## CdZnSSe (P3m1), S_i^× center, cell size N_atoms = 36
optB86b-vdW results
calculated maximum bandgap in the neighbourhood of the Fermi energy: 0.666 eV
calculated electronic gap between occupied and empty levels: 0.666 eV
observed: Cd0.5Zn0.5S0.5Se0.5 (wurtzite, P63mc): band gap = 2.45 eV (film, 300 K, optical transmission)

## AlBN2 (P3m1), under -2% of biaxial strain in the (0001) plane (on the ordered crystal's own axes)
HSE06@PBE results
calculated maximum bandgap in the neighbourhood of the Fermi energy: 4.925 eV
calculated electronic gap between occupied and empty levels: 4.925 eV

## ordered Cd0.5Hg0.5Te (P3m1)
r2SCAN+rVV10 results
calculated maximum bandgap in the neighbourhood of the Fermi energy: 0.214 eV
calculated electronic gap between occupied and empty levels: 0.214 eV

## Mo3S4Se2, two-dimensional structure
PBE0@PBE results
calculated maximum bandgap in the neighbourhood of the Fermi energy: 2.742 eV
calculated electronic gap between occupied and empty levels: 2.742 eV

## K6Si2O7 (P21/c), V_O^× center (site 4 of 4), cell size N_atoms = 30
DFT-r2SCAN results
calculated maximum bandgap in the neighbourhood of the Fermi energy: 2.574 eV
calculated electronic gap between occupied and empty levels: 2.574 eV

## Cs3P2Cl9 (P-3m1)
HSE06@PBE results
calculated maximum bandgap in the neighbourhood of the Fermi energy: 2.958 eV
calculated electronic gap between occupied and empty levels: 2.958 eV

## Mg2GaAl3O8 (R-3m), Ga_Mg^× center, cell size N_atoms = 28
DFT-PBEsol results
calculated maximum bandgap in the neighbourhood of the Fermi energy: 3.678 eV
calculated electronic gap between occupied and empty levels: 0.000 eV

## ordered K0.2Na0.8Cl (C2/m), Cd_Na center (site 1 of 2), 1 out of 12
PBE0@PBE results
calculated maximum bandgap in the neighbourhood of the Fermi energy: 3.795 eV
calculated electronic gap between occupied and empty levels: 1.548 eV
total spin moment per cell: 0.972 Bohr magnetons
maximum atom-resolved spin moment: 0.252 Bohr magnetons